* Cu2InGaTe4 (I-42m, tetragonal): HSE06 hybrid DFT calculated smallest direct gap 0.86 eV, calculated E_gap with SO coupling 0.59 eV, calculated smallest direct gap including spin–orbit coupling (SOC) 0.62 eV [experiment: Cu2InGaTe4 (alloy, I-42d): band gap 1.27 eV (film, optical absorption)]
* TaFeCo2 (P4/mmm, tetragonal): r2SCAN meta-GGA bulk modulus B0 235 GPa